Calculated properties

According to HSE06+D3, TmZn in Pm3̄m has an elastic stiffness c33 of 112 GPa, an elastic stiffness c44 of 66.4 GPa and an elastic stiffness c66 of 66.4 GPa. In experiments on it, the C44 is 52.2 GPa (300 K).